Task: estimate the HSE06 result for monoclinic Li4SeO5 [C2/c, no. 15].
Answer: calculated band gap 4.91 eV

When HgSe (F-43m) is measured, the band gap is 0.0 eV (zero-gap material).
Q: What does HSE06+D3(BJ) give for HgSe [Pnma]?
A: The calculated band gap is 1.79 eV.

Q: What does HSE06 give for the (110) surface plane of tetragonal V-Cr compound V3Cr5 [P4/mmm, no. 123] (6.1 Å film)?
A: The calculated band gap is 0.00 eV.

Task: estimate the HISS+SOC result for a (110)-oriented film of Ta-Ni-Ga compound TaNiGa (about 12 Å thick, with Sn for the outermost Ga).
Answer: calculated band gap 0.00 eV

Q: What does r²SCAN+rVV10 give for VBiO3 [Pnma] (remark: doubtful: the gap is so narrow that the bands may be crossed or inverted)?
A: The calculated band gap is 0.04 eV.

In experiments on Cd0.25Zn0.75S (alloy, P63mc), the band gap is 3.2 eV (film, optical absorption).
Task: estimate the HSE06 result for the (100) surface plane of orthorhombic cadmium zinc sulfide CdZn3S4 [Pmn2_1, no. 31] (9.6 Å film).
Answer: calculated band gap 3.36 eV

Q: What does HSE06 give for hexagonal Sr-Ag-In compound SrAgIn [P-62m, no. 189]?
A: The calculated band gap is 0.00 eV.

Q: What does HISS give for the (100) surface plane of tetragonal MgAg2GeSe4 [I-4, no. 82] (11.9 Å film)?
A: The calculated band gap is 2.11 eV.